DFT results

formula & symmetry & system & lab value & method & remark & result \\
\hline
reaction 1/2 [IrCl3]2(g) + 3/4 N2H4(g) → Ir(s) + 3/4 N2(g) + 3 HCl(g) & - & - & - & ωB97M(2) with measured sublimation enthalpies & the same calculation in ωB97M-V missed its lab check & reaction enthalpy at 298 K -2.63 eV \\
alpha-quartz SiO2 & #154 & sulfur on the oxygen site, charge +1, spin 1/2, about C1 symmetry, nucleus: O with 2 Si at 1.58 to 1.63 Å, 3.01 Å from the atom with the most spin & - & r2SCAN on HSE06 geometries & - & quadrupole coupling eQVzz/h of ¹⁷O -5.06 MHz; net spin on the atom (in its Voronoi cell) 0.036 electrons \\
RuAl(110) (clean surface) & - & surface Al atom (bonded to 6 Ru and 4 Al, and to Ta of the adsorbate; 0.1 Å below the adsorbate-free surface's top heavy atom; one of 2 alike) beside intact adsorbed Ta(NMe2)5, coverage 1.00 per nm² & - & RPBE ΔSCF on r2SCAN+rVV10 geometries & its lab check passed, but had no case like this; at best metastable, as a reacted form is lower & core-level Al 2p3/2 binding-energy shift (relative to the substrate's own line) 0.10 eV \\
amorphous InGaZnO4 (cooled at 270 K/ps) & - & O atom (bonded to 1 Ga and 3 Zn; 2.84 Å from the defect) at an O vacancy holding one H (charge -1; as H on metal; the missing O was bonded to 2 In and 2 Zn; nearest metals Zn at 1.7 Å, Zn at 1.9 Å, In at 2.7 Å, In at 2.7 Å and Ga at 3.2 Å) & - & r2SCAN meta-GGA & such values missed their lab check; a learned potential made the glass; metals trap two of the electrons, and in HSE06 such forms are almost never as stable as charge +1; includes a lasting rearrangement of the glass; the sign means little, as η is near 1 & quadrupole coupling C_Q of ¹⁷O 3.05 MHz; field-gradient asymmetry η 0.94 \\
Mo & Im-3m & solute Sn on the (110) surface, unreconstructed, with the step along [1-11], on the vicinal (5 4 -1) surface with terraces 11.5 Å wide, one Sn per 8.1 Å of step, with Sn as an adatom on the terrace & - & DFT (PBEsol) & - & height above the unrelaxed terrace 2.11 Å; shortest Sn-Mo distance 2.72 Å \\
ZnP2 & #92 & - & band gap 2.22 eV (roughly, an indirect gap, at 4.2 K, by optical absorption, on a single crystal) & RPBE//rev-vdW-DF2 & on a k-mesh that can miss the band edges & computed band gap 1.49 eV \\
AlN(10-10) (clean surface) & - & surface Al atom (bonded to 3 N, and to N of the adsorbate; 0.1 Å below the adsorbate-free surface's top heavy atom) beside intact adsorbed N2, coverage 1.08 per nm² & - & HSE06 ΔSCF on r2SCAN+rVV10 geometries & its lab check passed, but had no case like this; its calibration, in a metal, may not carry over & core-level Al 2p3/2 binding energy (from the vacuum level of the adsorbate-free surface, calibrated to one measured line) 78.31 eV \\
amorphous Ga2O3 & - & O atom (neighbours Ga at 1.89 Å (which has 5 O), Ga at 1.90 Å (4 O), Ga at 1.93 Å (4 O); 3.84 Å from the defect) at an O vacancy (charge +2; the missing O was bonded to 3 Ga; nearest metals Ga at 1.7 Å, Ga at 2.0 Å, Ga at 2.0 Å, Ga at 3.0 Å and Ga at 3.5 Å) & - & r2SCAN with half a core hole & such values missed their lab check; a learned potential made the glass; includes a lasting rearrangement of the glass & shift of the onset of the O K-edge absorption (relative to the same atom without the defect) 0.30 eV; shift of the centroid of the O K-edge absorption (relative to the same atom without the defect) -0.45 eV \\
CH adsorbed on Ru(0001) & - & - & - & rev-vdW-DF2 & - & shortest bond from adsorbate C to surface Ru 2.01 Å; C-H bond length within the adsorbate 1.10 Å \\
WF6 adsorbed on the hydroxylated monoclinic HfO2 (001) surface (7.6 bridging OH/nm²) & - & coverage 0.95 per nm², intact & - & r2SCAN+rVV10 & - & shortest bond from adsorbate F to surface Hf 2.18 Å; shortest bond from adsorbate W to surface O 1.92 Å; shortest hydrogen bond (O-H···F, from the surface's H to the acceptor) 1.68 Å; largest change in W-F bond length on adsorption 0.242 Å \\
F-terminated Si(100)-(2×1), one F per dimer atom & - & etch step F2(g) → F (on a further Si and a further Si) + F (on a further Si), with the surface's Si-Si parted (the first reaction of F2 near the Ge-Si back bond of (*Si)GeF3; once the site has reacted with 2 F2; Ge in place of the reacting Si atom), 1.18 nm² cell & - & r2SCAN+rVV10 & the saddle may be that of another motion & F-F distance at the transition state (a bond that the reaction breaks) 1.40 Å; lower bound on the transition state's imaginary frequency 50 cm-1 \\
Σ53 (6-41)[11-2] symmetric tilt grain boundary in rock-salt TiN & - & - & - & r2SCAN meta-GGA & not checked against measurements & grain boundary energy 2.409 J/m²; excess volume per area 0.53 Å \\
the gas-phase protolysis Pt(MeCp)(CH3)3 + HCOOH → Pt(HCOO)(MeCp)(CH3)2 + CH4 & - & - & - & PBE0-D3(BJ)//ωB97X-D3(BJ) & the same calculation in ωB97M-V missed its lab check on activation energies & transition-state enthalpy at 298 K (relative to the separated reactants, singlet path, step 2 of 2) 136.9 kJ/mol \\
B3-type Ga0.75Sc0.25N with Y at 8.33% cation-site occupancy & - & stress-free, one quasi-random Ga32Sc12Y4N48 cell & - & r2SCAN+rVV10 & - & effective coordination number of Ga 4.0; mean bond length of Ga 1.967 Å; effective coordination number of Sc 4.0; mean bond length of Sc 2.075 Å; effective coordination number of Y 4.0; mean bond length of Y 2.208 Å \\
gaseous SiMe2⁺ & - & doublet, cation of: dimethylsilicon & - & ωB97X-D3(BJ) & - & Hirshfeld charge on the Si atom 0.72 e; Hirshfeld charge on each methyl ligand 0.14 e; Hirshfeld spin population on the Si atom 0.73; Hirshfeld spin population on each methyl ligand 0.14 \\
zinc-blende GaP & - & hafnium on the gallium site, with the pure elements as reservoirs & - & r2SCAN with HSE06 band edges & not checked against measurements & formation energy with Fermi level in mid gap 0.65 eV; most stable charge with Fermi level in mid gap 1 e \\
(110) face of bare tantalum & - & ordered monolayer of the carboxylic acid C13H26O2 (R-COOH → RCOO* + ½ H2, R = dodecyl), 4.35 molecules per nm², 1 per cell & - & rev-vdW-DF2 & this kind of calculation missed its lab check; a carboxylate has bent over, and binds through its carbon too & monolayer thickness (from the uncoated surface's top atom to the molecules', not counting H) 14.8 Å \\
In-Ga-Zn oxide (amorphous, 4:2:3 metal atomic ratio) & - & O atom (neighbours Zn at 2.00 Å (which has 4 O), In at 2.09 Å (5 O), In at 2.20 Å (5 O), In at 2.45 Å (6 O); 2.23 Å from the defect) at an O vacancy (charge +2; the missing O was bonded to 2 In, 1 Ga and 1 Zn; nearest metals Zn at 2.0 Å, In at 2.3 Å, In at 2.4 Å, Ga at 2.5 Å and Ga at 2.7 Å), 1 eV broadening, energy scale calibrated to ZnO's measured peak & - & LAK with a full core hole on r2SCAN geometries & not checked against measurements; a learned potential made the glass & peak cross-section of the O K-edge absorption (1st of 3 peaks) 1.01 Mb; peak cross-section of the O K-edge absorption (2nd of 3 peaks) 0.75 Mb; peak cross-section of the O K-edge absorption (3rd of 3 peaks) 0.36 Mb \\
Co at the Σ3 (111)[1-10] symmetric tilt grain boundary in bcc W & - & 1.44 solute atoms per nm² & - & r2SCAN meta-GGA & this method missed its lab check & segregation energy from its most stable site in bulk W (negative if bound) (most stable site) -1.55 eV \\
amorphous In-Ga oxide (In:Ga = 3:1) & - & In atom (neighbours O at 2.10, 2.11, 2.17, 2.19 and 2.44 Å; nearest metal In at 3.23 Å; 3.72 Å from the defect) at an O vacancy (charge +1; the missing O was bonded to 4 In; nearest metals In at 2.0 Å, In at 2.2 Å, In at 2.3 Å, In at 3.0 Å and Ga at 3.2 Å) & - & LAK on r2SCAN geometries & not checked against measurements; a learned potential made the glass; it may ionize in a larger cell; the isotropic part lacks core polarization; this form is never the stable one in HSE06 & isotropic ¹¹⁵In hyperfine coupling 138 MHz; principal ¹¹⁵In hyperfine value (smallest in size) 137 MHz; principal ¹¹⁵In hyperfine value (middle in size) 138 MHz; principal ¹¹⁵In hyperfine value (largest in size) 140 MHz \\
YVB4 & #55 & r2SCAN structure, axes c < a < b & - & r2SCAN + Boltzmann transport with a constant relaxation time & this method missed its lab check on Hall coefficients for a constant mean free path; so anisotropic that a polycrystal's value can lie far from the mean & ordinary weak-field Hall coefficient at 295 K (negative if electron-like) (field along a) -32.0 ×10⁻¹⁰ m³/C; ordinary weak-field Hall coefficient at 295 K (negative if electron-like) (field along b) -24.1 ×10⁻¹⁰ m³/C; ordinary weak-field Hall coefficient at 295 K (negative if electron-like) (field along c) 13.8 ×10⁻¹⁰ m³/C; ordinary weak-field Hall coefficient at 295 K (negative if electron-like) (averaged over directions) -14.1 ×10⁻¹⁰ m³/C \\
surface step Nb(CH3)3Cl2* + H* ⟶ Nb(CH3)2Cl2* + CH4* on NbSi2(10-12) terminated by Si & - & - & - & r2SCAN+rVV10//rev-vdW-DF2 & the same calculation in rev-vdW-DF2 missed its lab check & activation barrier from the separately adsorbed reactants 0.99 eV \\
tricarbonyl(1,3-cyclohexadiene)ruthenium adsorbed on bare θ-TaN(0001), ending in Ta & - & coverage 1.12 per nm², intact & - & r2SCAN+rVV10 & this method missed its lab check; the surface is metastable, as it has a lower form & adsorption energy (negative if bound) -8.22 eV \\
interstitial H near the Si(001)/Si4O5N2 interface & - & 0.9 Å into the Si from interface 2, bonded to 1 N at charge +1, bonded to 1 Si at charge -1 & - & HSE06 hybrid DFT & one site in one model & net spin moment (charge state +1) 0.00 μB; length of the H atom's shortest bond, to N (charge state +1) 1.046 Å; intrinsic atomic orbital (IAO) charge of the H atom (charge state +1) 0.32 e \\